Formula; Symmetry; Case; Theory; Remark; Result; observed
NbCl3Br; #12; neutral Xe_i defect, 30-atom host supercell; HSEsol; -; "theoretical largest energy gap near the Fermi level 1.739 eV; theoretical ε(lowest unoccupied) − ε(highest occupied) 1.739 eV"; -
MnGa2S2Se2; C2; Si substituting for Ga (site 1 of 2), 1 in 10; HSE06; -; "theoretical largest energy gap near the Fermi level 2.309 eV; net spin magnetization integrated over the cell 24 μ_B; highest spin moment of any atom 4.446 μ_B"; -
orthorhombic BeSiN2; -; As_N defect (site 2 of 2), sublattice concentration 1/32; r2SCAN0; -; "theoretical largest energy gap near the Fermi level 5.939 eV; theoretical ε(lowest unoccupied) − ε(highest occupied) 5.939 eV"; -
Mg2Al2Se3Te2; P-3m1; neutral Te vacancy, 63-atom cell; HSE06+D3(BJ); -; "theoretical largest energy gap near the Fermi level 1.807 eV; theoretical ε(lowest unoccupied) − ε(highest occupied) 1.807 eV"; -
Fe2CsS3; #12; neutral V_S defect (6-fold site), 24-atom host supercell; PBEsol; -; "theoretical largest energy gap near the Fermi level 0.335 eV; theoretical ε(lowest unoccupied) − ε(highest occupied) 0.335 eV"; -
Li3NbO4; I-43m; Sn substituting for Nb, 1 in 4; LDA; -; "theoretical largest energy gap near the Fermi level 3.849 eV; theoretical ε(lowest unoccupied) − ε(highest occupied) 0.000 eV"; -
Nb2Li2Se3S; #156; W_Nb defect (next to 3 S and 3 Se), sublattice concentration 1/8; HSE06; -; "theoretical largest energy gap near the Fermi level 0.684 eV; theoretical ε(lowest unoccupied) − ε(highest occupied) 0.000 eV"; -
LiFeSn2O6; C2/c; Cd substituting for Fe, 1 in 4; r2SCAN+rVV10; not the ground state; "theoretical largest energy gap near the Fermi level 1.304 eV; theoretical ε(lowest unoccupied) − ε(highest occupied) 0.020 eV"; -
gamma-GaSe; #160; Mo_Se defect (site 2 of 2), sublattice concentration 1/14; HSE06; doubtful: the moment doesn't fit the electron count, so bands are partly filled on this k-mesh; "theoretical largest energy gap near the Fermi level 1.266 eV; theoretical ε(lowest unoccupied) − ε(highest occupied) 0.000 eV; net spin magnetization integrated over the cell 3 μ_B; highest spin moment of any atom 2.389 μ_B"; undoped GaSe (R3m): band gap = 2.1 eV (Photoluminescence)
FeLiO3; #1; Co_Fe defect (site 2 of 2), sublattice concentration 1/6; HISS; not the ground state; "theoretical largest energy gap near the Fermi level 2.096 eV; theoretical ε(lowest unoccupied) − ε(highest occupied) 2.096 eV; net spin magnetization integrated over the cell 17 μ_B; highest spin moment of any atom 2.763 μ_B"; -
CsTe4; #14; neutral V_Cs defect, 40-atom host supercell; HSE06; -; "theoretical largest energy gap near the Fermi level 0.824 eV; theoretical ε(lowest unoccupied) − ε(highest occupied) 0.000 eV"; -
WAlO4; C2/m; Pd substituting for Al, 1 in 8; HSE06; -; "theoretical largest energy gap near the Fermi level 0.856 eV; theoretical ε(lowest unoccupied) − ε(highest occupied) 0.000 eV"; -
HfAg2Cs2Se4; #21; Ti_Hf defect, sublattice concentration 1/4; HSE06; -; "theoretical largest energy gap near the Fermi level 2.642 eV; theoretical ε(lowest unoccupied) − ε(highest occupied) 2.642 eV"; -
SnCa2O4; #74; Ga_Sn defect, sublattice concentration 1/4; HSE06; -; "theoretical largest energy gap near the Fermi level 3.333 eV; theoretical ε(lowest unoccupied) − ε(highest occupied) 0.000 eV; net spin magnetization integrated over the cell 1 μ_B; highest spin moment of any atom 0.239 μ_B"; undoped SnCa2O4 (Pbam): band gap = 5.05 eV
beta-PbO; #57; Na_Pb defect, sublattice concentration 1/16; LDA; doubtful: the moment doesn't fit the electron count, so bands are partly filled on this k-mesh; "theoretical largest energy gap near the Fermi level 1.778 eV; theoretical ε(lowest unoccupied) − ε(highest occupied) 0.000 eV"; undoped PbO (Pbcm): band gap = 2.7 eV (at an unstated temperature)
thortveitite-type Sc2Ge2O7; #12; -; DD-r2SCANH; -; "theoretical largest energy gap near the Fermi level 7.801 eV; theoretical ε(lowest unoccupied) − ε(highest occupied) 7.801 eV"; -
Al4ScN5; #119; neutral Al_i defect, 50-atom host supercell; r2SCAN+D3(BJ)-ATM; -; "theoretical largest energy gap near the Fermi level 1.486 eV; theoretical ε(lowest unoccupied) − ε(highest occupied) 0.352 eV"; Sc0.20Al0.80N (wurtzite, P63mc): band gap = 5.4 eV (film, optical absorption)
NaK3P2O6F2; #164; neutral Li_i defect, 28-atom host supercell; PBEsol; -; "theoretical largest energy gap near the Fermi level 4.120 eV; theoretical ε(lowest unoccupied) − ε(highest occupied) 0.000 eV"; -
chalcopyrite AlAgTe2; -; C_Al defect, sublattice concentration 1/8; HSE06; -; "theoretical largest energy gap near the Fermi level 0.965 eV; theoretical ε(lowest unoccupied) − ε(highest occupied) 0.000 eV"; undoped AlAgTe2 (I-42d): band gap = 2.27 eV (300 K, room-temperature measurement quoted from Tell et al.)
Rb2Li2ZrTe4; C2; neutral Zr-on-Li antisite (site 2 of 2), 36-atom cell; mBEEF; doubtful; theoretical largest energy gap near the Fermi level 0.787 eV; -
kesterite-type SnZnCu2Se4; -; Na_Cu defect (site 2 of 2), sublattice concentration 1/10; PBE0-1/3+SOC; -; "theoretical largest energy gap near the Fermi level 2.235 eV; theoretical ε(lowest unoccupied) − ε(highest occupied) 2.235 eV"; undoped SnZnCu2Se4 (I-4): band gap = 1.0 eV
Cs2PdH4; P42/mnm; neutral Pd vacancy, 28-atom cell; HSE06; -; "theoretical largest energy gap near the Fermi level 3.095 eV; theoretical ε(lowest unoccupied) − ε(highest occupied) 3.095 eV"; -
Pb7S2Se5; #12; Bi_S defect, sublattice concentration 1/6; rev-vdW-DF2; -; "theoretical largest energy gap near the Fermi level 0.227 eV; theoretical ε(lowest unoccupied) − ε(highest occupied) 0.000 eV"; -
delafossite CuLaO2; #166; Be_Cu defect, dopant: Be, 6.25%; HSE06; -; "theoretical largest energy gap near the Fermi level 3.745 eV; theoretical ε(lowest unoccupied) − ε(highest occupied) 0.000 eV"; -